rhombohedral ordered Si0.5Ge0.5 (space group #160), under biaxial strain of +2.4% in the (0001) plane, other dimensions fixed | GGA-PBE | lowest zone-center optical phonon frequency (negative if imaginary) 93.72 cm-1
trigonal In6As5Sb (space group #156), under biaxial strain of -4.5% in the (11-20) plane, other dimensions fixed | DFT-LDA | energy relative to the unstrained structure 54.46 meV/atom | average in-plane stress (σxx + σyy)/2 (tensile > 0) -7.474 GPa
orthorhombic Ba2SbVO6 (space group #38) | GGA-PBE | density ρ 3.687 g/cc | average nearest-neighbor distance 1.962 Å | unit-cell parameter a 7.830 Å | unit-cell edge length b 6.161 Å | length of lattice vector c 10.14 Å | average distance from the Ba site to its 5 nearest neighbors 2.636 Å
MgZn4O5 (space group Cm) | MACE-MPA-0 (machine-learned potential) | shear modulus (VRH average) 42.94 GPa | VRH-averaged elastic modulus E 115.8 GPa
orthorhombic ordered Ta1.5Nb0.5O5 (space group #38) | GGA-PBE | conduction-band effective mass 0.88 m_e
monoclinic LaScSi2O7 (space group #5) | PBE0 | calculated smallest valence-to-conduction band gap at the same k-point 7.493 eV
8H-zinc sulphide (space group #186) | r²SCAN | volume 19.6 Å^3/atom [experiment: volume = 19.71 Å³/atom (8-layer polytype, diffraction)]
ZrIr (space group Pm-3m) | LDA (VWN) | calculated band gap Eg 0.00 eV
rhombohedral ordered HgSe0.5Te0.5 (space group #166), under 0.5 GPa pressure | GGA-PBE | volume change -0.949 %
WNbO4 (space group Cmmm) | PET-OMat-S (machine-learned potential) (remark: doubtful: it relaxed to a cell whose proportions differ from the given one's by over 8%) | lowest zone-center optical phonon frequency (negative if imaginary) 106.3 cm-1
alpha-copper indium diselenide | HSE | calculated smallest valence-to-conduction band gap at the same k-point 0.640 eV [experiment: band gap = 1.04 eV (chalcopyrite, 300 K)]
TlGaSSe, two-dimensional crystal | GGA-PBE | average nearest-neighbor distance 2.560 Å | vertical distance between the top and bottom atoms 5.101 Å | unit-cell parameter a 3.892 Å | average distance from the Tl site to its 4 nearest neighbors 2.678 Å